{"compound": "AgCdAlTe3", "space_group": "No. 8", "method": "HSE06 hybrid DFT", "calculated VBM–CBM gap [eV]": 1.33}
{"compound": "SrSiO3", "space_group": "P-1", "system": "(001) surface", "method": "r2SCAN meta-GGA", "VBM depth below vacuum [eV]": 6.00}
{"compound": "ZnCl2", "space_group": "I-42d", "experiment": "ZnCl2 (phase not stated): cohesive energy 789.14 kJ/mol (enthalpy of atomisation at 298.15 K)", "method": "AFQMC on cohesion (with the RPA's size correction)", "cohesive energy from auxiliary-field quantum Monte Carlo [eV per atom]": 2.782, "relative correlation contribution to the cohesive energy [%]": 28}
{"compound": "ScHf4NbSi4", "space_group": "No. 6", "system": "double counting: fixed, bands: r2scan, kelvin: 600", "method": "r2SCAN+DMFT at 600 K with a fixed double counting, paramagnetic", "DMFT gap in the paramagnetic phase [eV]": 0.0, "m*/m_band (DMFT)": 1.02, "Sommerfeld coefficient γ per formula unit from DMFT [mJ/(mol K²)]": 15.5, "largest screened local moment along one axis from paramagnetic DMFT [μ_B]": 0.10, "largest instantaneous local magnetic moment along one axis from DMFT [μ_B]": 1.72}
{"compound": "TiFePt2", "space_group": "No. 139", "method": "r2SCAN meta-GGA", "theoretical density [g/cc]": 14.19, "formation energy ΔE_cp relative to the most competing phases [meV per atom]": -22, "cohesive energy per atom [eV per atom]": 5.95, "electronic density of states at the Fermi level N(E_F) [per eV per atom]": 0.53}
{"compound": "BaSc2Si3O10", "space_group": "No. 11", "experiment": "volume 12.37 Å³/atom (diffraction)", "method": "r2SCAN meta-GGA", "average volume per atom [A^3/atom]": 12.4}
{"compound": "Ge3P4", "space_group": "No. 215", "method": "r2SCAN meta-GGA", "B_0 [GPa]": 64}
{"compound": "LaFe4Sb12", "space_group": "Im-3", "experiment": "shear modulus 57 GPa (skutterudite, 298 K, 99% dense), Young's modulus 141 GPa (skutterudite, 298 K, 99% dense)", "method": "r2SCAN meta-GGA", "modulus of rigidity (G) [GPa]": 63, "E-modulus [GPa]": 146}
{"compound": "AgPtO2", "space_group": "No. 10", "method": "r2SCAN meta-GGA", "B_0 [GPa]": 143}
{"compound": "KMnO4", "space_group": "P21/c", "system": "no spin", "experiment": "KMnO4 (Pnma): cohesive energy 2203.8 kJ/mol, or 3.8068 eV per atom (enthalpy of atomisation at 298 K); KMnO4 (orthorhombic, Pnma): density 2.7 g/cm³ (298 K)", "method": "r2SCAN+rVV10", "theoretical density [g/cc]": 2.95, "cohesive energy per atom [eV per atom]": 4.22}
{"compound": "LiIr2O6", "space_group": "No. 150", "method": "r2SCAN meta-GGA", "formation energy per atom [eV per atom]": -1.00}
{"compound": "stannite Cu2BeSnS4", "method": "r2SCAN meta-GGA", "modulus of rigidity (G) [GPa]": 37, "E-modulus [GPa]": 97}